DFT results

| compound | space group | system | experimental value | theory | remark | result |
|---|---|---|---|---|---|---|
| langasite-type Sr₃Ga₃NbSi₂O₁₄ | - | - | - | r²SCAN | - | cell volume per atom 13.2 Å³ per atom |
| BaCr(PO₄)₂ | C2/m, no. 12 | - | - | r2SCAN+U | - | G 47 GPa; Young's modulus of elasticity 116 GPa |
| Ba₃Ag₂S₄ | C2/m, no. 12 | neutral vacant sulfur site (Va_S) | - | r²SCAN | - | ΔM_tot per vacancy 0.00 μ_B |
| YRu2 | P63/mmc | - | - | r2SCAN+rVV10 | - | bulk modulus B0 183 GPa |
| CdIn₄As₄Se | R3m, no. 160 | - | - | HSE06 | - | theoretical VBM–CBM gap 0.44 eV |
| NaCo₂In₉ | P6/mmm, no. 191 | - | - | r2SCAN+rVV10 | - | bulk modulus B0 57 GPa |
| RhPt₃ | I4/mmm, no. 139 | - | - | r²SCAN | - | highest magnetic moment on any atom 0.98 μ_B; μ_0M_s 0.40 T; magnitude of the spin polarization at the Fermi level 7 %; E(lowest non-FM order) − E(FM) 48 meV per magnetic atom |
| Ge15VTe8Se8 | P1 | - | - | HSE06 | - | theoretical VBM–CBM gap 0.89 eV |
| tetragonal CaTiO₃ | I4/mcm, no. 140 | - | CaTiO3 (Pnma): band gap 3.4 eV (n-type) | DD-r2SCANH | - | theoretical VBM–CBM gap 4.25 eV |
| Mg₂HgCdSe₄ | Pmn2₁, no. 31 | - | - | r2SCAN+rVV10 | - | G 15 GPa; Young's modulus of elasticity 40 GPa |
| Ag2MgGeTe4 | I-4 | - | - | a fit to the RPA's screening (on r2SCAN's bands) | - | range-separation parameter 1.12 Å⁻¹ |
| monoclinic DyNbO₄ | - | - | band gap 4.9 eV (monoclinic fergusonite, powder, 300 K, diffuse reflectance) | HSE06 | 4f levels left out | theoretical direct band gap 5.37 eV |
| YMgCu₄ | F4̄3m, no. 216 | - | - | r²SCAN | - | magnetic moment 0.00 μB per atom |
| post-perovskite MgGeO₃ | - | - | MgGeO3 (Pbca): optical gap 5.68 eV (polycrystal, 295 K, diffuse reflectance) | G0W0 with the Bethe-Salpeter equation (from r2SCAN) | - | theoretical Eg^opt (G0W0+BSE) 5.24 eV; lowest zero-momentum exciton energy EX (G0W0/BSE) 5.27 eV; theoretical binding energy of the exciton associated with the optical gap 0.33 eV |
| NdTe₃ | Cmcm, no. 63 | - | - | r²SCAN | 4f moments left out | magnetic moment 0.00 μB per atom |
| HfZr2N | Cmc21 | - | - | r2SCAN+rVV10 | - | bulk modulus B0 142 GPa |
| HfZr₃N₄ | R3̄m, no. 166 | dilute solid solution of lithium | - | r²SCAN | - | ΔH_sol(Li) -2.15 eV; Li solution enthalpy at saturation -0.61 eV; change in supercell volume due to one Li atom -2.6 Å3 |
| NiHf7O16 | P1 | no spin | - | r2SCAN0 | - | cell volume per atom 11.1 Å³ per atom |
| CeRu₃B₂ | P6/mmm, no. 191 | - | band gap 0 eV (a metal, no gap) | r²SCAN | - | theoretical VBM–CBM gap 0.00 eV |
| BaHI | P4/nmm, no. 129 | - | - | HSE06 | - | theoretical VBM–CBM gap 3.65 eV |
| Mg2CdTe3 | Cc | - | - | QSGW | - | minimum direct band gap (QSGW) 3.68 eV |
| YO(NO₃) | Pcca, no. 54 | (010) surface | - | HSE06, as a correction to r2SCAN+rVV10 | - | E_vac − E_VBM (HSE06) 9.03 eV; depth of the HSE06 conduction band minimum below the vacuum level 4.45 eV |
| (102̄) NdIO₅ surface | C2/c, no. 15 | - | - | r²SCAN | - | γ_surf 0.75 J m⁻² |
| (130) BaCuScS₃ surface | Cmcm, no. 63 | - | - | r2SCAN+rVV10 | - | γ_surf 0.61 J m⁻² |
| perovskite CdVO₃ | Pnma, no. 62 | neutral vacant oxygen site (Va_O), O-rich | - | r²SCAN | - | energy of formation 3.52 eV |
| BiSb₃S₆ | P2₁/m, no. 11 | - | - | r2SCAN+rVV10 | - | formation enthalpy -0.33 eV atom⁻¹ |
| FeCo₆Zn₃ | P2₁/m, no. 11 | - | - | r²SCAN | - | highest magnetic moment on any atom 2.99 μ_B; μ_0M_s 0.00 T; magnitude of the spin polarization at the Fermi level 0.00 %; E(lowest non-FM order) − E(FM) -8 meV per magnetic atom |
| Ra₃CaO₄ | C2/m, no. 12 | - | - | r²SCAN | - | elongation of the crystal's equilibrium form 1.26; flatness of the Wulff construction 1.04; weighted surface energy of the Wulff shape 0.37 J m⁻²; energy of formation of a 5 nm nanocrystal -2.529 eV atom⁻¹ |
| (213̄1) Ta₆W surface | R3̄, no. 148 | - | - | PBEsol | - | E_vac − EF 4.84 eV |
| TaMoB₂ | Amm2, no. 38 | - | - | r²SCAN | - | G 210 GPa; Young's modulus of elasticity 514 GPa |
| (210) ZrMoSi surface | Pnma, no. 62 | - | - | r²SCAN | on (210), with the saddle 0.43 eV below the gas | activation barrier Ea for dissociative adsorption of NH₃(g) calculated with the r2SCAN functional 0.00 eV |
| K₂MnP₂ | Ibam, no. 72 | - | - | r²SCAN | - | formation enthalpy -0.52 eV atom⁻¹ |